DFT results

[hybrid DFT (HSE06)] AgCd2GaSe4 (I-42m), (100) surface, 6.0 Å film: surface energy = 0.50 J/m2
[LAK] MgS (Cmc21): volume = 22.7 Å³/atom [observed: MgS (Fm-3m): volume 17.61 Å³/atom (diffraction)]
[DFT (r2SCAN)] TaMoCo4Pt2 (Amm2, no. 38), neutral Ta-on-Pt antisite defect (site 1 of 2), 32-atom simulation cell: density of states within about 0.4 eV of the Fermi level = 0.628 states/eV per atom, spin polarisation near the Fermi level = 3.72 %, net spin moment of the cell = 14.92 μB, largest spin moment on one atom = 1.261 μB
[rVV10] Hf2TaS4Se2 (P-3m1, no. 164), As incorporated on the S sublattice (site 2 of 2), 1 in every 16 substituted: density of states within about 0.4 eV of the Fermi level = 0.293 states/eV per atom
[DFT (PBEsol)] clinopyroxene CaMnSi2O6 (remark: not the ground state): largest spin moment on one atom = 4.253 μB
[MACE-MPA-0 (machine-learned potential)] Ni6SnTeSe (I4mm, no. 107), (100) surface, slab thickness = 3.7 Å: surface energy = 1.08 J/m2
[hybrid DFT (HSE06)] B19 MoPt, (110) surface, slab thickness = 4.6 Å: density of states within about 0.2 eV of the Fermi level = 0.646 states/eV per atom
[r²SCAN+rVV10] silver tetracyanoborate (AgBC4N4) (P-43m, no. 215), Re incorporated on the Ag sublattice, 1 in every 4 substituted: net spin moment of the cell = 2 μB, largest spin moment on one atom = 0.494 μB
[HSEsol] HfSeTe (P21/m), sheet, 2 layers: theoretical smallest direct gap = 0.561 eV
[PET-OMat-S (machine-learned potential)] Ni3AgSn3 (Cm, no. 8), (010) surface, slab thickness = 6.1 Å: surface energy = 0.92 J/m2
[PBEsol+SOC] MgFeIr2 (Fm-3m, no. 225), (110) surface, slab thickness = 4.3 Å: work function = 4.28 eV
[DFT (r2SCAN)] Mg6In2N (Fm-3m, no. 225), neutral In vacancy, 72-atom simulation cell: mean outward shift of the defect site's first shell of neighbours = 0.030 Å, largest shift of a host atom = 0.058 Å
[DFT (r2SCAN)] MnNi2Cu (I4/mmm, no. 139), (100) surface, slab thickness = 3.6 Å: magnetic moment = 1.41 μB/atom
[DFT (PBEsol)] Ag3Sn (Imm2, no. 44), (100) surface, slab thickness = 7.8 Å: surface energy = 0.83 J/m2
[PBEsol+SOC] BaYPt2 (P4/mmm), (110) surface, 5.0 Å film: work function = 2.58 eV
[DFT (PBEsol)] Ti2NiAl3, (10-10)-oriented film, ca. 9 Å thick, in the ordered crystal's own setting: work function = 4.06 eV
[HSE06+D3] ordered PtS0.75Se1.25 (Pm, no. 6): theoretical band gap = 0.46 eV
[HISS] chromium aluminum carbide (Cr2AlC) (R3m, no. 160): density of states within about 0.2 eV of the Fermi level = 0.259 states/eV per atom, mean Fermi velocity = 4.493 10⁵ m/s
[PBEsol+DMFT] ScNiNO (Pmmm, no. 47): largest lasting moment of a d shell in the paramagnet = 1.847 μB, largest instantaneous moment of a d shell = 1.897 μB
[DFT (r2SCAN)] NaYCoWO6 (P21, no. 4), neutral Y vacancy, 40-atom simulation cell: net spin moment of the cell = 15 μB, largest spin moment on one atom = 2.978 μB
[r²SCAN+rVV10] 1T-silicon ditelluride, Na incorporated on the Si sublattice, 1 in every 9 substituted: density of states within about 0.4 eV of the Fermi level = 0.428 states/eV per atom
[r²SCAN+SOC] Pt2Au, (0001)-oriented film, ~14 Å thick ({111} of the parent cubic lattice), outermost Pt replaced by Ir: density of states within about 0.2 eV of the Fermi level = 1.409 states/eV per atom
[DFT (PBEsol)] Y2PoTe (P4/mmm): density of states within about 0.4 eV of the Fermi level = 0.578 states/eV per atom, energy of mixing from YPo and YTe in the Fm-3m structure = 10.54 meV/atom
[DFT (r2SCAN)] AuCu4Sn3 (Pmm2, no. 25), neutral Sn-on-Au antisite defect, 32 atoms per supercell, pure elements as reference: formation energy = -0.53 eV